1. TlAg4Se3 (P4/mmm), (103) surface: DFT-r2SCAN surface energy σ 0.3 J/m^2
2. TlCaCl3 (Cmcm): DFT-r2SCAN volume per atom 28 Å³/atom
3. CaCd3O4 (Cmmm, orthorhombic): DFT-HSE06 formation energy from the elements -1.5 eV atom⁻¹
4. NaV2O4 (Pnma, orthorhombic): r2SCAN+U volume per atom 10 Å³/atom; vs measured: NaV2O4 (C2/c): volume = 11.58 Å³/atom (293 K, diffraction)
5. Bi2Ga4O9 (Pbam, orthorhombic): DFT-PBEsol crystal density 7.15 g/cm3, E_compound − E_competing phases -10 meV/atom
6. ErCuW2O8 (P2/c, monoclinic): DD-r2SCANH (remark: 4f levels left out) computed band gap 2.2 eV
7. AlZr3N2 (P6_3/mmc, hexagonal): r2SCAN+rVV10 G-modulus 125 GPa, modulus of elasticity in tension 305 GPa
8. AgCuCdSiTe4 (I-4, tetragonal), Sb incorporated on the Si sublattice: the study of a defect (r2SCAN+rVV10, against HSE06's band edges) mid-gap defect formation energy in the most favourable chemical-potential limit 1.14 eV
9. InSeS (P2_1/c, monoclinic), interstitial H: the study of a defect in DD-RSH-CAM (with r2SCAN+rVV10's lattice and size correction) DD-RSH-CAM acceptor ionisation energy of the defect, measured from the valence band edge 1.27 eV, distance of the deepest charge transition level from the closer band edge, calculated with DD-RSH-CAM 1.21 eV, DD-RSH-CAM donor ionization energy of interstitial hydrogen (level below EC) 1.21 eV, DD-RSH-CAM defect formation energy of the +1 hydrogen interstitial at the valence band edge (relative to gaseous H2) -0.40 eV
10. TaN (P-62m): DFT-r2SCAN γ (most stable face and termination, N-rich limit) 2.29 J/m^2, work function Φ for the most stable facet and termination at the N-rich limit 4.76 eV
11. Mn2Pd3 (Cmmm), (111) surface: DFT-r2SCAN surface energy σ 1.8 J/m^2
12. K2Zn5As4 (Cmcm), (111) surface: r2SCAN+rVV10 surface energy σ 0.6 J/m^2